Calculations on hexagonal AsBO3Sr3 in P63/mmc, no. 194 with HSE06 with spin-orbit coupling where it matters, at 300 K yield a HSE06 electron DOS mass of 0.28 m_0.

With HSE06, we obtain for monoclinic BSe in C2/m, no. 12 a net magnetization of 0.00 μB/atom.

Calculations on the tetragonal Ir3Si (101) surface in I4/mcm, no. 140 with r²SCAN yield a r2SCAN molecular adsorption energy of H2O of -0.64 eV.

Calculations on the cubic CoRuSc2 (111) surface in Fm-3m, no. 225 with r²SCAN yield a surface formation energy of 1.93 J m⁻².

Calculations on the orthorhombic Ir2Mn (001) surface in Cmcm, no. 63 with r²SCAN yield a surface formation energy of 2.20 J m⁻².

With DD-RSH-CAM, we obtain for hexagonal Mg2O8Ti3 in P63mc, no. 186 a computed smallest vertical gap relative to the band gap Eg, both from DD-RSH-CAM of 0.15 eV.

Calculations on tetragonal AlC4Ru12Zr3 in P4/mmm, no. 123 with HSE06 yield a net magnetization of 0.00 μB/atom.

Calculations on trigonal Al2CsLa4Si8 in P-3m1, no. 164 with r²SCAN yield a ρ_calc of 4.44 g/cm^3, a formation energy ΔEcp relative to the most competing phases of 77 meV atom⁻¹, an energy of cohesion of 4.59 eV/atom and a DOS at the Fermi level of 0.43 per eV per atom.

With GGA-PBEsol, we obtain for monoclinic Na4O5Sb2 in Cm, no. 8 a ρ_calc of 4.21 g/cm^3 and a formation energy ΔEcp relative to the most competing phases of 113 meV atom⁻¹.

Calculations on the (310) surface of Al2SnS4 in I422 with r²SCAN yield a surface formation energy of 0.24 J m⁻².

Calculations on hexagonal Bi2O12W3 in P63, no. 173 with r²SCAN+U+rVV10 yield a rigidity modulus of 32 GPa and an elastic modulus of 83 GPa.

Calculations on Nb2Co12P7 in P-6 with r²SCAN yield a ρ_calc of 7.85 g/cm^3, a formation energy ΔEcp relative to the most competing phases of -15 meV atom⁻¹, an energy of cohesion of 5.04 eV/atom and a DOS at the Fermi level of 0.37 per eV per atom.

With band alignment in G0W0 (on r²SCAN's bands), we obtain for the tetragonal Ba2O7Sr2 (001) surface in P4/mmm, no. 123 (remark: the crystal distorts in a learned potential) a G0W0 ionization potential of the most stable surface of 5.89 eV and a G0W0 electron affinity of 1.66 eV.

Calculations on tetragonal O5V2 in P4/n, no. 85 (element: Li) with HSE06 yield a mean lithium binding energy at interstitial sites of 3.33 eV, a mean lithium intercalation potential of 3.33 V, a volumetric swelling on lithium uptake of 9.7 %, a ΔE vs. competing phases (Li-filled host) of 42 meV atom⁻¹ and a computed band gap after filling with lithium of 3.22 eV.

With r²SCAN+U (on a learned potential's structures, which DFT didn't relax again where its forces were small, with any size correction from that potential's own relaxations), we obtain for cubic MoO3 in Pa-3, no. 205 (ion: O, by: vacancy, directions: 3) an activation barrier for oxygen vacancy migration in three dimensions of 0.15 eV.

Calculations on tetragonal Ba3O5Ti in I4/mcm, no. 140 with GGA-PBEsol yield a volume of 17.1 Å^3/atom.

Calculations on monoclinic CsS3W in C2/m, no. 12 with r²SCAN+rVV10 yield a formation energy of -1.01 eV/atom.

With r²SCAN, we obtain for monoclinic Ir in C2/m, no. 12 a volume of 15.5 Å^3/atom. Experiment gives Ir (Fm-3m) a volume of 14.15 Å³/atom (diffraction).

Calculations on the (0001) surface of Ni4Ga2Ge5 in R-3m (no spin) with GGA-PBEsol yield a surface formation energy of 0.93 J m⁻².

With HSE06+D3, we obtain for monoclinic B10Bi5O24Tl in Pc, no. 7 a computed energy gap of 3.47 eV.

With r²SCAN, we obtain for the orthorhombic B4Mn4Si (010) surface in Immm, no. 71 a surface formation energy of 1.68 J m⁻².

With r²SCAN, we obtain for tetragonal NaPd6Zr in I4/mmm, no. 139 a volume of 15.9 Å^3/atom.

With r²SCAN, we obtain for hexagonal Cs2S21Sc18 in P-62m, no. 189 a K0 of 72 GPa.

With r²SCAN, we obtain for Ni7Pt4 in P-1 a ρ_calc of 14.30 g/cm^3, a formation energy ΔEcp relative to the most competing phases of 31 meV atom⁻¹, an energy of cohesion of 5.10 eV/atom and a DOS at the Fermi level of 0.93 per eV per atom.